First-principles data

According to SCAN, ordered InP$_{0.75}$Sb$_{0.25}$ (Amm2) (+2.4% uniaxial strain along [010]) has an E$_{strain}$ of 4.032 meV/atom and a uniaxial stress (tension positive) of 2.182 GPa.

According to DFT-PBEsol, C36 NbCo$_{2}$ (P6$_{3}$/mmc) (at 10 GPa) has an atomic volume of 11.8 Å³/atom. Experiment gives NbCo2 (Fd-3m) at ambient pressure a volume of 12.95 Å³/atom (diffraction).

At the DFT-PBEsol level, Sr2ZrNbO6 (P4/mmm) shows an electronic density of states near the Fermi level (within about 0.2 eV) of 0.209 states/eV per atom.

At the DFT-PBEsol level, ZrTi$_{6}$PtSi$_{8}$ (Pm) shows an atomic volume of 14.9 Å³/atom.

At the PET-OMat-S+D3(BJ) (machine-learned potential) level, PtS2 (P-3m1) shows an atomic volume of 17.3 Å³/atom. When PtS2 (P-3m1) is measured, the volume is 18.26 Å³/atom (diffraction).

According to PET-OMAD-S (machine-learned potential), NbMo$_{2}$ (P$\bar{3}$m1) (+3.6% biaxial strain in the (0001) plane, other dimensions held) (remark: without LO-TO splitting) has a highest-frequency Γ mode without LO–TO splitting of 197 cm⁻¹.

According to DFT (LDA), TaVO$_{5}$ (Pm) has an average of the 6 shortest interatomic distances from the V site of 1.881 angstrom.

At the PBE+U level, CdMnNb$_{2}$O$_{7}$ (Ima2) shows a length of lattice vector a of 7.412 angstrom, a length of lattice vector b of 10.47 angstrom and a c lattice constant of 7.539 angstrom.